Computed values

Compound; Space group; System; Method; Remark; Result; measured
ordered Zn₀.₅Cd₀.₅SnO₃; #146; under uniaxial strain of +3.6% in the [0001] direction; DFT (PBE); -; "E_strain 5.655 meV per atom; tension-positive uniaxial stress 4.173 GPa"; -
TiCoNiSi6; P3m1; -; SevenNet-0 (machine-learned potential); -; mean atomic volume 14.2 Å^3/atom; -
HgTe (mercury(II) telluride); #216; -; DFT (PBEsol); -; "G_VRH 13.92 GPa; E_VRH 37.59 GPa; C11 52.23 GPa; C12 36.74 GPa; C44 20.59 GPa; Poisson's ratio (Hill) 0.350"; shear modulus 14.7 GPa, Young's modulus 39.4 GPa (290 K, Hill average from single-crystal stiffnesses), C11 54.8 GPa (zincblende, 290 K), C12 36.6 GPa (cubic), C44 20.4 GPa (single crystal, 290 K), Poisson's ratio 0.344 (isotropic average of measured elastic constants)
Heusler LiAg₂Sn; -; -; DFT (PBEsol); -; "C44 46.91 GPa; Poisson's ratio (Hill) 0.371"; -
ordered Ga₀.₇₅Al₀.₂₅P₀.₅Sb₀.₅; #38; -; DFT (PBE); -; mean atomic volume 25.2 Å^3/atom; -
fluorite-type cobalt disilicide; -; under uniaxial strain of +3% in the [110] direction; GFN1-xTB (tight binding); -; lowest zone-centre optic mode frequency (negative when imaginary) 273.8 cm⁻¹; -
ordered BaZr₀.₅Ti₀.₅O₃; #123; +2.25% shear, axes [001] and [100]; hybrid DFT (HSE06); -; calculated Eg (direct) 3.786 eV; -
Pd; Fm-3m; -; DFT (PBEsol); -; "density of states within about 0.2 eV of the Fermi energy 2.137 states/eV per atom; mean magnitude of the group velocity on the Fermi surface 2.966 10⁵ m/s; G_VRH 51.68 GPa; E_VRH 143.1 GPa; C11 245.7 GPa; C12 186.5 GPa"; shear modulus 50 GPa (fcc, 298 K, annealed), Young's modulus 123 GPa (fcc), C11 227.1 GPa (single crystal, 300 K), C12 176 GPa (cubic, single crystal)
Ca₃InCrO₆; #167; -; PBE+U; -; calculated E_CBM − E_VBM over the mesh k-points only (may exceed the true Eg, taken as 0 if below 0.1 eV) 2.54 eV; -
CoMnAs₂; #31; pressurized to 4 GPa; DFT (PBE); -; "longest Co–X distance (X = first-shell neighbor) 2.887 angstrom; relative change in volume ΔV/V0 -2.840 %"; -
Cs₄BiTaCl₁₂; #166; (0001)-plane biaxial strain: +1%; PET-MAD-S 1.6+D3(BJ) (machine-learned potential); -; "E_strain 0.419 meV per atom; mean in-plane stress (negative in compression) 0.207 GPa"; -
NiCu₃Al₃; #8; -; DFT (PBEsol); -; formation enthalpy -0.31 eV/atom; -
ordered SbSBr₀.₂₅I₀.₇₅; #6; -; PBE+D3; -; conduction-band effective mass 0.34 m₀; -
Y₂PbZrO₆; #155; -; MACE-MPA-0 (machine-learned potential); -; lowest zone-centre optic mode frequency (negative when imaginary) -260.1 cm⁻¹; -
ordered Ba₀.₅Sr₀.₅HfO₃; #225; -; DFT (r2SCAN); -; conduction-band effective mass 0.49 m₀; -
NbReS₄; -; two-dimensional structure; DFT (PBE); -; E_vac − E_VBM 5.71 eV; -
SnGeC14; P-4m2; -0.5% biaxial strain in the (001) plane; GFN1-xTB (tight binding); -; mean atomic volume 7.3 Å^3/atom; -
BaSrIn₂O₅; #9; +1.5% strain along [100], no Poisson relaxation; PBEsol+D3; doubtful; reciprocal of the direction-averaged inverse hole effective mass 0.793 m₀; -
Ge5SiP6; -; sheet, +4.8% biaxial strain in its plane; HSE06+D3(BJ); -; calculated bandgap 1.88 eV; -
antifluorite dimagnesium stannide; -; pressurized to 1 GPa; DFT (PBE); without LO-TO splitting; highest phonon wavenumber at q = 0 (without LO–TO splitting) 215 cm⁻¹; Mg2Sn (antifluorite, Fm-3m) at ambient pressure: highest zone-centre phonon 221 cm⁻¹ (ceramic, 300 K, Raman spectroscopy)
cubic cadmium monosulfide; #216; -; DFT (LDA); -; mean atomic volume 23.7 Å^3/atom; volume 24.81 Å³/atom (diffraction)
W₂MoC₂Si; #38; -; DFT (LDA); -; mean atomic volume 11.8 Å^3/atom; -
SbCl₃ (antimonous chloride); #148; pressurized to 1 GPa; DFT (LDA); -; mean atomic volume 26.8 Å^3/atom; -
K₂MnS₂; #72; under uniaxial strain of -1.6% in the [100] direction; DFT (PBEsol); -; "reciprocal of the direction-averaged inverse hole effective mass 0.940 m₀; maximum spin magnetic moment on a single atom 4.056 μ_B; E_strain 0.606 meV per atom; tension-positive uniaxial stress -0.372 GPa"; unstrained K2MnS2 (orthorhombic K2MnS2 type, Ibam): ordered moment 2.279 μB (single crystal, for Mn, 4 K, single-crystal neutron diffraction)
La₂Ru₃Fe₃Si₄; #10; -; DFT (PBE); -; "density of states within about 0.4 eV of the Fermi energy 0.851 states/eV per atom; spin polarization ratio near the Fermi energy -44.02 %; maximum spin magnetic moment on a single atom 1.534 μ_B"; -
Ga2AlSb3; I-4m2; +0.75% shear strain between [110] and [001]; GLLB-SC; -; calculated bandgap 0.48 eV; -
TmMnGe; #62; -; DFT (PBE); -; mean atomic volume 18.7 Å^3/atom; volume 18.95 Å³/atom (diffraction)
PbSi₂N₄; #9; fixed GeSi₂N₄ cell; DFT (r2SCAN); -; calculated Eg (direct) 2.158 eV; -
CdTe (cadmium(II) telluride); -; -; DFT (r2SCAN); -; "mass density 5.702 g/cm3; average nearest-neighbor distance 2.831 angstrom; unit cell dimension a 6.539 angstrom; ⟨d⟩ from the Te site to its 4 NNs 2.831 angstrom"; density 5.851 g/cm³ (single crystal), a = 6.482 Å (zinc blende)
TiWTaC₃; #156; -; DFT (PBE); -; density of states within about 0.2 eV of the Fermi energy 0.343 states/eV per atom; -
CoNi₂Cu₃; #47; -; MACE-MPA-0 (machine-learned potential); -; mean atomic volume 11.4 Å^3/atom; -
Au₃La; #225; fixed Mg₃La cell; DFT (PBE); -; mean magnitude of the group velocity on the Fermi surface 7.263 10⁵ m/s; -